Simulation summary

Crystal	Space group	System	Theory	Remark	Result	experimental value
orthorhombic Ba₃Sn₅	Cmcm	+3% biaxial strain parallel to (001)	PBEsol	-	volume 35 Å³ per atom	unstrained Ba3Sn5 (Cmcm): volume 34.51 Å³/atom (diffraction)
monoclinic CoPt₃Cu₄	C2/m	-	HSEsol	-	density of states within about 0.2 eV of the Fermi level 0.291 states/eV per atom; spin polarisation near the Fermi level -11.51 %; largest spin moment on one atom 2.360 μB	-
orthorhombic sulfur(IV) oxide	Aea2	under uniaxial strain of +1.6% in the [100] direction, other dimensions fixed	r²SCAN+D3(BJ)	-	theoretical smallest direct gap 3.622 eV	-
LaPd3Ni2	P6/mmm	-	PBEsol	-	volume 16 Å³ per atom	-
tetragonal Pb₂Sc₂O₅	P4/mmm	at the lattice parameters of Ba₂Sc₂O₅	r²SCAN+rVV10	-	hole mass (harmonic mean over directions) 0.735 m_e	-
ZrPd2O6	P-31m	-	PBEsol	-	elastic constant C33 224.7 GPa; elastic constant C44 127.0 GPa; Poisson's ratio (Hill average) 0.320; longitudinal speed of sound in a polycrystal 7.074 km/s; transverse speed of sound in a polycrystal 3.639 km/s; elastic Debye temperature 541.6 K	-
cubic wolfram	Pm-3n	under uniaxial strain of +2% in the [111] direction, other dimensions fixed	AM05	doubtful: the average over energy may be far from the value at the Fermi level itself, and can even change the other way	density of states within about 0.2 eV of the Fermi level 0.359 states/eV per atom	-
MgGa6Al	P4/mmm	at 2.5 GPa	r2SCAN	doubtful: the k-mesh, or the interpolation on it, may be too coarse	lattice constant a 3.981 Å; lattice constant c 8.488 Å; mean distance to the nearest neighbour 2.815 Å; shortest distance from Mg to its first shell of neighbours 2.815 Å; longest distance from Mg to its first shell of neighbours 2.930 Å	-